Simulation summary

Crystal	Symmetry	System	Method	Remark	Result	measured
YPbPS	P4/mmm	-3% biaxial strain in the (001) plane	r2SCAN+rVV10	-	elastic strain energy 32.97 meV per atom; average in-plane stress (tensile positive) -7.777 GPa	-
In4GaAl2P7	R3m, rhombohedral	-	PBE	-	hole effective mass mh* harmonically averaged over directions 0.211 mₑ	-
TiHfSiN	R3m, rhombohedral	-	LAK	-	D(E) averaged from about 0.2 eV below to about 0.2 eV above EF 0.532 states/eV per atom; mean magnitude of the group velocity on the Fermi surface 4.852 10⁵ m/s	-
tetragonal perovskite BaTiO3	-	(001)-plane biaxial strain: +1%	PET-OMat-S (machine-learned potential)	-	elastic strain energy 1.860 meV per atom; average in-plane stress (tensile positive) 2.223 GPa	-
CoP	Fm-3m, cubic	-	PET-OMat-S (machine-learned potential)	-	cell volume per atom 12.4 Å3/atom	CoP (Pnma): volume = 11.66 Å³/atom (diffraction)
MnZn3SeTe3	Amm2	at 4 GPa	LDA	-	calculated E_gap 0.19 eV	-
NiFe2	Fm-3m, cubic	-	MACE-MPA-0 (machine-learned potential)	-	polycrystalline shear modulus in the Voigt-Reuss-Hill approximation 15.91 GPa; E_VRH 45.68 GPa; single-crystal elastic constant C11 148.6 GPa; single-crystal elastic constant C12 104.0 GPa; single-crystal elastic constant C44 12.65 GPa	-
PrBi2O4I	P4/mmm, tetragonal	12 GPa	PBEsol	-	cell length a 3.875 angstrom; lattice parameter c 8.625 angstrom; calculated density 9.613 g/cc; ⟨dNN⟩ 2.375 angstrom; shortest Bi–neighbor distance in the first coordination shell 2.219 angstrom; maximum first-shell bond length around bismuth 2.219 angstrom	PrBi2O4I (P4/mmm) at ambient pressure: a = 3.969, c = 9.619 Å (diffraction)
ordered Sn0.25Si0.75	P-4m2, tetragonal	+0.75% strain applied along the [110] axis	revPBE	without LO-TO splitting	maximum zone-center phonon frequency (no LO-TO splitting) 434 cm-1	-
ScTaCl8	P2, monoclinic	-	PET-OMat-S+D3(BJ) (machine-learned potential)	-	ΔHf -1.90 eV per atom	-
Sr3Ti2SnO9	P4/mmm, tetragonal	-	PBE	-	cell length a 4.003 angstrom; lattice parameter c 11.96 angstrom; calculated density 5.383 g/cc; ⟨dNN⟩ 2.138 angstrom	-
L10 CuAu	P4/mmm, tetragonal	-	PBE	-	cell volume per atom 15.0 Å3/atom	volume = 14.39 Å³/atom (diffraction)